First-principles data

Calculations on CoFe (P2/c) with GGA-PBE yield a density of states N(E) averaged over approximately E$_{F}$ ± 0.2 eV of 0.896 states/eV per atom, a spin polarisation near the Fermi level of -64.16 % and a largest on-site spin moment of 2.631 Bohr magnetons. Measurements on CoFe (ordered CsCl type, Pm-3m) find an ordered moment of 3.05 μB (for Fe, approximate).
With LDA, we obtain for Al on the Si site (site 1 of 3) in GeSi$_{7}$ (R3) (-1.5% (0001) biaxial strain ({111} of the parent cubic lattice), 1 out of 28 replaced) a density of states N(E) averaged over approximately E$_{F}$ ± 0.4 eV of 0.146 states/eV per atom.
With revPBE, we obtain for ScRu (R-3m) ((111) biaxial strain, ε$_{∥}$ = +2%) a density of states N(E) averaged over approximately E$_{F}$ ± 0.4 eV of 0.819 states/eV per atom.
Calculations on the (001) surface of HfPdSi (Pnma) (15.2 Å film) with GGA-PBE yield a workfunction of 3.8 eV.
Calculations on a two-dimensional structure of Ge$_{4}$SSe$_{3}$ with r²SCAN yield an ionization energy of 4.3 eV.
With GGA-PBEsol, we obtain for a neutral Si-site vacancy (site 1 of 13) in GeSi$_{13}$ (R3m) (supercell size: 42 atoms, chemical potential limit: Si-rich) (remark: doubtful) a formation energy of 3.3 eV.
With r2SCAN+D4, we obtain for As on the Se site in antifluorite dilithium selenide (Fm-3m) (1/16 substitution) a ΔE$_{sub}$ of 3.4 eV.
With GGA-PBE, we obtain for Sn on the Nb site in SbNbTe$_{4}$ (P2/m) (1/4 substitution) (remark: doubtful: it includes the strain energy of another functional's geometry) a ΔE$_{sub}$ of 0.5 eV.
With LDA, we obtain for the (001) surface plane of simple cubic germanium (Pm-3m) (10.8 Å thick film) a calculated bandgap energy of 0.0 eV.
Calculations on Ti6Ni16Ge7 (Fm-3m) with AM05 (remark: doubtful: it includes the strain energy of another functional's geometry) yield a heat of formation of -0.6 eV per atom.
Calculations on SrCa$_{3}$Hg$_{2}$Sn$_{2}$ (P-4m2) with GGA-PBE yield a calculated energy gap between occupied and unoccupied states of 0.136 eV.
Calculations on zirconium pentatelluride (ZrTe$_{5}$) (Cmcm) with r2SCAN+D3(BJ) yield an a of 4.016 Å, a unit-cell parameter b of 14.74 Å and a lattice parameter c of 13.67 Å. Experiment gives it a = 3.98, b = 14.5, c = 13.72 Å (orthorhombic Cmcm, earlier experimental structure determination, on the paper's own axes).
With RPBE, we obtain for the (100) surface plane of Pb$_{6}$S$_{5}$Se (C2/m) (6.4 Å thick film) an electron affinity of 4.1 eV.
Calculations on HfTiSe$_{4}$ (C2/m) with rVV10 yield a V/N of 24 Å³ per atom.
Calculations on a neutral S-on-Ge antisite in a sheet of GeS (32-atom cell) with GGA-PBEsol (remark: doubtful) yield an ionization energy of 5.0 eV.
Calculations on the (100) surface plane of RuCoNiSi$_{6}$ (Imm2) (7.6 Å thick film) with LDA yield a workfunction of 5.0 eV.